{"formula": "SrPt4Ag", "sg": "F-43m", "xc": "r2SCAN meta-GGA", "ρ(300 K) [μΩ·cm]": 25.1}
{"formula": "Zn2NiCo3Sc6", "sg": "I4mm", "xc": "DFT-LDA", "density of states N(E) averaged over approximately E_F ± 0.4 eV [states/eV per atom]": 0.682, "largest on-site spin moment [Bohr magnetons]": 0.000}
{"formula": "ZnCdMg2Se4", "sg": "Cm", "case": "(001) in-plane biaxial strain of +1.6%, no out-of-plane cell relaxation", "xc": "rMGGAC", "computed bandgap [eV]": 2.85}
{"formula": "TaLuP2", "sg": "P63/mmc", "xc": "HSE06 hybrid DFT", "remark": "without LO-TO splitting", "top zone-centre optical mode [cm^-1]": 393}
{"formula": "VFe", "sg": "Pm-3m", "case": "under biaxial strain of -2% in the (001) plane", "xc": "PET-OMat-S (machine-learned potential)", "remark": "without LO-TO splitting", "top zone-centre optical mode [cm^-1]": 211}
{"formula": "Mg3HgSe3Te", "sg": "P3m1", "case": "under biaxial strain of +2.4% in the (11-20) plane", "xc": "DFT (PBEsol)", "minimum optical phonon frequency ω_min at the Γ point (imaginary modes negative) [cm^-1]": 23.18}
{"formula": "In2AuNi", "sg": "R3m", "case": "at the lattice parameters of NiAuAg2", "xc": "AM05", "computed bandgap [eV]": 0.00}
{"formula": "NbMo2VC4", "sg": "Cmmm", "xc": "optPBE-vdW", "density of states N(E) averaged over approximately E_F ± 0.2 eV [states/eV per atom]": 0.534}
{"formula": "Mg2AuZn3", "sg": "R-3m", "xc": "PET-OMat-S (machine-learned potential)", "bulk modulus [GPa]": 74}
{"formula": "Ga3In3P5As", "sg": "P3m1", "xc": "PET-OMat-S (machine-learned potential)", "average volume per atom [Å3/atom]": 24.1}
{"formula": "SbAlF6", "sg": "R-3", "xc": "vdW-DF2", "heat of formation [eV per atom]": -3.15}
{"formula": "Ag5Sr", "sg": "F-43m", "case": "at a pressure of 0.5 GPa", "xc": "DFT (PBEsol)", "average volume per atom [Å3/atom]": 19.9, "experiment": "Ag5Sr (P6/mmm) at ambient pressure: volume = 21.29 Å³/atom (diffraction)"}